Simulation summary

Within r2SCAN+D3(BJ), GeH3BrClF [Pnma] is found to have a ρ of 2.527 g/cm^3, an average nearest-neighbor distance of 1.744 Å, a lattice parameter a of 10.38 Å, a cell length b of 6.807 Å, a c of 7.817 Å and a ⟨d⟩ from the Ge site to its 3 NNs of 1.513 Å. Mn4WNb [P-3m1] was studied in DFT-HSE06, where its calculated energy band gap equals 0.0 eV. Within rVV10, IBrCl2 [P-1] is found to have a hole eff. mass (directional harmonic avg.) of 2.450 mₑ, a shear modulus (VRH average) of 6.18 GPa, a Hill-averaged Young's modulus of 16.24 GPa and a Poisson's ratio νH in the Hill approximation of 0.313. TaCo [Pm-3m] was studied in DFT-r2SCAN (remark: not the ground state), where its Debye temperature from elastic constants equals 365.6 K. Hg2Cd2SeTe3 [Cm] was studied in DFT-PBEsol, where its V/N equals 33 Å³/atom. Within r2SCAN+SOC, InCa2 [P-62m] is found to have an E_f of -0.5 eV/atom. Within DFT-PBEsol, AgKGe2H6 [Pm] is found to have a V/N of 17 Å³/atom. Within BEEF-vdW, Cu3AgPd2 [I4/mmm] is found to have a N(E) within ~0.4 eV of EF of 0.290 states/eV per atom. CIN [Pmmn] was studied in HLE17, where its average electron effective mass equals 1.12 mₑ. In2Pt2Mg3 [R-3m] (at the lattice parameters of Mg3Ni2In2) was studied in DFT-PBEsol, where its incompressibility equals 137 GPa. SnHf2Se6 [P-31m] was studied in optB88-vdW, where its E_f equals -1.0 eV/atom. Y4BSeS2 [Cmmm] was studied in BLYP, where its N(E) within ~0.4 eV of EF equals 0.298 states/eV per atom. Mg3CrO6 [R3] (on the lattice of Mg3MoO6) was studied in DFT-r2SCAN, where its c33 equals 153.5 GPa, its c44 equals 19.35 GPa, its Poisson's ratio νH in the Hill approximation equals 0.278, its polycrystalline longitudinal sound velocity equals 6.052 km/s, its isotropic aggregate VS equals 3.354 km/s and its Debye temperature from elastic constants equals 509.2 K. Within RPA@r2SCAN, niobium monoxide [P4/nmm] is found to have an E_f of -1.8 eV/atom. Measurements on NbO (Pm-3m) find a formation enthalpy of -419.7 kJ/mol (298 K, Kubaschewski thermochemical tables). NiPtZr2Si2 [R3m] was studied in DFT-PBEsol (remark: without LO-TO splitting), where its highest phonon wavenumber at q = 0 (without LO–TO splitting) equals 313 cm⁻¹. RuSi [P4/nmm] was studied in DFT-HSE06, where its calculated energy band gap equals 0.0 eV. In the lab, RuSi (P213) shows a band gap of 0.31 eV (activated resistivity). Within MACE-MPA-0 (machine-learned potential), OsCs3S4 [I4/mmm] (remark: doubtful: it relaxed to a cell whose proportions differ from the given one's by over 8%; without LO-TO splitting) is found to have a highest phonon wavenumber at q = 0 (without LO–TO splitting) of 382 cm⁻¹. Within DFT-HSE06, BiScMg2O6 [R3] is found to have a V/N of 11 Å³/atom. MoV3Ti2 [R-3m] was studied in TM, where its N(E) within ~0.2 eV of EF equals 1.668 states/eV per atom. Within DFT-PBEsol, B3AlNP3 [Amm2] is found to have a V/N of 12 Å³/atom. Ag2W2NbTa3 [Pmm2] was studied in DFT-PBEsol, where its N(E) within ~0.2 eV of EF equals 0.850 states/eV per atom. Al2Nb4CN [P-31m] was studied in DFT-PBEsol, where its N(E) within ~0.4 eV of EF equals 0.395 states/eV per atom. Hg2AuAg3O8 [P-1] (ε_[100] = -2%, uniaxial) was studied in DFT-HSE06, where its maximum first-shell bond length around mercury equals 2.606 Å and its average lateral strain equals 0.717 %. Within GW (G0W0@PBEsol), PbO2 [Fm-3m] (at 4.5 GPa) is found to have a calculated energy band gap of 0.0 eV. As measured, PbO2 (β, P42/mnm) at ambient pressure has an optical gap of 1.7 eV.